Within PBE+D3(BJ), Mo4S4SeTe3 in Pm (-0.5% biaxial strain in the (001) plane) is found to have a CBM effective mass of 0.66 m₀.
InAlPAs in R3m was studied in LDA (remark: without LO-TO splitting), where its highest optical phonon frequency at Γ equals 384 1/cm.
Cr3Si-type V3Co (on the lattice of V3Rh) was studied in optB86b-vdW, where its maximum local spin moment equals 0.000 μ_B.
SrBaRu2O6 in Fm-3m (at 8 GPa) was studied in AM05, where its spin polarization near the Fermi level equals 5.95 % and its maximum local spin moment equals 0.525 μ_B.
ordered Cd0.8Zn0.2Se in I-4m2 was studied in r2SCAN, where its a-axis length equals 4.257 Å, its c-axis lattice parameter equals 30.44 Å, its density equals 5.478 g/cm³, its average nearest-neighbor distance equals 2.602 Å, its shortest Zn–X distance (X in the first shell) equals 2.493 Å and its largest Zn–ligand distance in the first coordination shell equals 2.493 Å.
Within LDA, a two-dimensional crystal of C (remark: without LO-TO splitting) is found to have a highest optical phonon frequency at Γ of 1597 1/cm.
Within LDA, a sheet of ZrSnS4 (+2.4% uniaxial strain in its plane, at right angles to a shortest lattice vector, other dimensions held) is found to have a VBM depth below vacuum of 6.76 eV.
Ge5SiN8 in I-4 (+6.75% shear strain between [100] and [001]) was studied in PBE, where its strain energy Es equals 24.42 meV per atom and its shear stress equals 10.23 GPa.
A sheet of MoS2 was studied in PET-MAD-S 1.6 (machine-learned potential) (remark: without LO-TO splitting), where its highest optical phonon frequency at Γ equals 434 1/cm.
When Ba2ZrTiO6 (alloy, Pm-3m) is measured, the band gap is 3.3 eV (diffuse reflectance). Ba2ZrTiO6 in P4/mmm was studied in GLLB-SC, where its computed band gap equals 4.50 eV.
Within rev-vdW-DF2, Ge4S2SeTe in Pm (-1% biaxial strain in the (001) plane) is found to have an a-axis length of 4.244 Å, a b of 3.872 Å, a c-axis lattice parameter of 11.39 Å, a density of 5.048 g/cm³, an average nearest-neighbor distance of 2.536 Å and a shortest Te–X distance (X in the first shell) of 2.778 Å.
Within PBE, zinc-blende ScN is found to have a modulus of rigidity (Hill average) of 45.39 GPa, a VRH Young's modulus of 122.9 GPa, a C11 of 171.2 GPa, a C12 of 123.9 GPa and a C44 of 70.13 GPa.
Within r2SCAN, Rh5B4 in P63/mmc (at 10 GPa) is found to have a computed band gap of 0.00 eV.
Within SevenNet-l3i5 (machine-learned potential), TaNb5Mo6Al4 in C2 is found to have a formation enthalpy of -0.24 eV/atom.
Within r2SCAN, Ti2Nb3CrN6 in P3m1 is found to have a D(E) averaged from about 0.4 eV below to about 0.4 eV above EF of 0.381 states/eV per atom, a spin polarization near the Fermi level of -5.76 % and a maximum local spin moment of 2.576 μ_B.
ordered ZnS0.625Se0.375 in P3m1 was studied in Stillinger-Weber (force field), where its average volume per atom equals 21.0 Å³/atom.
MgCuO2 in P3m1 was studied in PBE, where its average volume per atom equals 12.0 Å³/atom.
Within PBEsol, ordered CdTe0.5Se0.5 in Cm (+3% uniaxial strain along [010]) is found to have a directional harmonic mean hole mass ⟨1/mh*⟩⁻¹ of 0.113 m₀.
Ti3Se2Te4 in P3m1 (+4.5% uniaxial strain along [11-20]) was studied in LDA, where its D(E) averaged from about 0.2 eV below to about 0.2 eV above EF equals 0.458 states/eV per atom.
Within PBE+U, GdNd8Ir6 in R-3 is found to have an a-axis length of 8.838 Å and a c-axis lattice parameter of 17.17 Å.
Within PBEsol, Si2CSn in Pmm2 (at 10 GPa) is found to have an average volume per atom of 15.9 Å³/atom.
Within SCAN, K3NaCr2O8 in P-3m1 (at 6 GPa) is found to have a computed direct band gap of 3.180 eV.
ScInN2 in P4/mmm was studied in PBE, where its modulus of rigidity (Hill average) equals 111.5 GPa, its VRH Young's modulus equals 276.6 GPa, its C11 equals 354.2 GPa, its C12 equals 66.81 GPa and its C13 equals 120.1 GPa.
ordered Zr0.5Ti0.5O2 in Cmmm (+2.25% uniaxial strain along [010], other dimensions held) was studied in PBEsol (remark: doubtful), where its CBM effective mass equals 0.96 m₀.